Experimentally, SiO2 (P41212) has a volume of 14.11 Å³/atom (10 K, diffraction). We ran non-SCC DFTB (tight binding) on alpha-cristobalite SiO2 (P41212) and found that its V/N is 13.5 Å³/atom.